First-principles data

Calculations on Fe2CoGe in Cmcm with DFT-r2SCAN yield a volume of 12.2 Å³/atom.

Calculations on Sc3Pb2N2 in P-3m1 with r2SCAN+rVV10 yield a volume of 17.4 Å³/atom.

With DFT-r2SCAN, we obtain for Hf2GeAs3 in P-4m2 a volume of 18.6 Å³/atom.

With DFT-r2SCAN, we obtain for SrO2 in I41/acd a volume of 14.2 Å³/atom. Measurements on SrO2 (I4/mmm) find a volume of 13.76 Å³/atom (diffraction).

Calculations on RbKCuTaSe4 in F222 with r2SCAN+rVV10 yield a volume of 29.4 Å³/atom.

Calculations on SrIn2Se4 in R-3m with HSE06+D3 yield a volume of 29.4 Å³/atom.

Calculations on CaCu3Ti2Ta2O12 in Pn-3 with DFT-r2SCAN yield a volume of 10.6 Å³/atom.

With DFT-r2SCAN, we obtain for Bi3SnTa3WO16 in P-1 a volume of 13.8 Å³/atom.

Calculations on La2YMgO5Cl in P21/c with r2SCAN+rVV10 yield a volume of 15.5 Å³/atom.

Calculations on NbFeGa2 in Pbam with DFT-r2SCAN yield a volume of 14.8 Å³/atom.

With r2SCAN+rVV10, we obtain for ZnAlAsSe in R3m a volume of 22.5 Å³/atom.

Calculations on Na2Li3Fe5O10 in P21/m with r2SCAN+U+rVV10 yield a volume of 9.6 Å³/atom.